Simulation summary

PBEsol predicts that monoclinic La2Zn2AlGa (Cm) has a volume of 21.8 Å³/atom.
PET-OMat-S (machine-learned potential) predicts that Y2AlSi3 (Imm2) has a volume of 19.7 Å³/atom.
PET-OMat-S (machine-learned potential) predicts that rhombohedral WNi4 (R-3m) has a volume of 12.1 Å³/atom. As measured, WNi4 (I4/m) has a volume of 11.67 Å³/atom (diffraction).
r2SCAN+D3(BJ) predicts that trigonal InGa3Te2S2 (P3m1) (at 6 GPa) has a volume of 23.6 Å³/atom.
vdW-DF3-opt2 gives rhombohedral BeZn4S4Te (R3m) a volume of 20.2 Å³/atom.
MS-PBEl predicts that rutile TiO2 (at 2.5 GPa) has a volume of 10.6 Å³/atom. Measurements on TiO2 (P42/mnm) at ambient pressure find a volume of 10.41 Å³/atom (diffraction).
r2SCAN50 predicts that orthorhombic Cs3RbNi2O4 (Amm2) has a volume of 25.1 Å³/atom.
HSEsol+SOC gives orthorhombic WRu (Pmma) a volume of 14.3 Å³/atom.
MACE-MPA-0 (machine-learned potential) gives rhombohedral Ba3Y4O9 (R3) a volume of 17.6 Å³/atom.
PBEsol gives cubic NiPd3In8 (Pm-3m) a volume of 20.8 Å³/atom.
MACE-MPA-0 (machine-learned potential) predicts that orthorhombic HfGeO4 (Pmn2_1) has a volume of 10.8 Å³/atom. When HfGeO4 (I41/a) is measured, the volume is 10.34 Å³/atom (diffraction).
HISS predicts that rhombohedral In2GaAl2As5 (R3m) has a volume of 24.6 Å³/atom.
MACE-MPA-0 (machine-learned potential) predicts that 9R-ZnS has a volume of 20.2 Å³/atom. Measurements on ZnS (4-layer polytype, P63mc) find a volume of 19.81 Å³/atom (diffraction).
MACE-MPA-0 (machine-learned potential) predicts that CuCo2Ni2 (C2/m) has a volume of 11.1 Å³/atom.
PET-OMat-S (machine-learned potential) predicts that tetragonal Mg2ZnN2 (I4/mmm) (at 8 GPa) has a volume of 11.4 Å³/atom.
PBEsol gives Sr5MgN2Sb2 (I4/mmm) a volume of 25.2 Å³/atom.
r2SCAN-L gives trigonal Hg3Zn3Se5Te (P3m1) a volume of 27.6 Å³/atom.
PBEsol predicts that tetragonal LaZnGa3 (I4mm) has a volume of 19.3 Å³/atom.
r²SCAN predicts that CaZnSi (Cmcm) has a volume of 21.0 Å³/atom.
HISS gives monoclinic TiRh2 (P2/m) a volume of 13.9 Å³/atom.
HSE06 gives orthorhombic Cd2HgS2Te (Imm2) (-1.5% biaxial strain in the (010) plane) a volume of 28.1 Å³/atom.
HSE06 gives KNa2PO4 (I-42m) a volume of 14.1 Å³/atom.
PET-MAD-S 1.6 (machine-learned potential) gives Fr2AsCl5 (I4mm) (+1.5% biaxial strain in the (001) plane) a volume of 35.3 Å³/atom.
optB88-vdW gives tetragonal ScCu2Ga (P4/mmm) a volume of 15.6 Å³/atom. In experiments on ScCu2Ga (Fm-3m), the volume is 14.59 Å³/atom (diffraction).